compound	symmetry	system	method	remark	result	experimental value
O6PbSrZr2	Fm-3m, cubic	in the unit cell of PbSrTi2O6	LAK	-	calculated smallest direct gap 4.550 eV	-
Al2PBi	R-3m	-	DFT (PBEsol)	-	volume 20.5 Å³ per atom	-
CdCs2O6SSe	R3m, rhombohedral	under 3 GPa	r2SCAN meta-GGA	-	lattice constant a 5.694 Å; lattice constant c 20.21 Å; density 5.138 g/cm³; mean distance to the nearest neighbour 1.947 Å; shortest distance from S to its first shell of neighbours 1.537 Å; longest distance from S to its first shell of neighbours 1.537 Å	-
WC-type molybdenum mononitride	P-6m2, hexagonal	-	PET-MAD-S 1.6 (machine-learned potential)	-	volume 10.1 Å³ per atom	MoN (P63mc): volume 10.01 Å³/atom (diffraction)
MgZn	Pm-3m, cubic	under 5 GPa	DFT (PBEsol)	without LO-TO splitting	highest zone-center phonon 244 cm⁻¹	-
Cd3SSe2	I-4m2	-	Stillinger-Weber (force field)	-	elastic constant C44 38.97 GPa; Poisson's ratio (Hill average) 0.246; longitudinal speed of sound in a polycrystal 4.313 km/s; transverse speed of sound in a polycrystal 2.504 km/s; elastic Debye temperature 276.7 K	-
NbO6Sr2Zr	P4/mmm, tetragonal	under 2 GPa	LAK	-	density of states within about 0.2 eV of the Fermi level 0.239 states/eV per atom	-
rock-salt yttrium monoselenide	Fm-3m, cubic	-	DFT (PBE)	-	density of states within about 0.2 eV of the Fermi level 0.520 states/eV per atom; mean Fermi velocity 8.138 10⁵ m/s	-
HfTiVN3	P-3m1	P-3m1 order with 33% unlike pairs	PW91	-	calculated band gap 0.00 eV	-
Pt4S4Se3Te	P3m1	-	PBE+D3(BJ)	-	density 9.069 g/cm³; mean distance to the nearest neighbour 2.514 Å; lattice constant a 3.531 Å; lattice constant c 21.59 Å; mean distance from the Pt site to its 6 nearest neighbours 2.524 Å	-
Ga2NP	P3m1, trigonal	-	rev-vdW-DF2	-	formation energy 0.04 eV per atom	-
Ca2GeN4Ti	I-4, tetragonal	under uniaxial strain of -3% in the [100] direction	DFT (PBE)	-	calculated smallest direct gap 2.942 eV	-
Co3RuSi8	Pmmm, orthorhombic	-	PET-OMat-S (machine-learned potential)	-	shear modulus (Hill average) 51.23 GPa; Young's modulus (Hill average) 139.3 GPa	-
Ga2AlAs3	P3m1	+1.6% biaxial strain in the (0001) plane	DFT (PBE)	-	volume 24.3 Å³ per atom	-
AgAl	P-6m2, hexagonal	+0.8% isotropic strain within the (0001) plane	PET-MAD-S 1.6 (machine-learned potential)	-	energy relative to the unstrained cell 0.801 meV/atom; mean in-plane stress, positive in tension 0.961 GPa	-
L12 MnPt3	Pm-3m, cubic	-	DFT-LDA	-	density of states within about 0.2 eV of the Fermi level 0.893 states/eV per atom; spin polarisation near the Fermi level 29.41 %; largest spin moment on one atom 3.571 μB	ordered moment 3.6 μB (Cu3Au type, for Mn, 77 K, neutron diffraction and magnetization)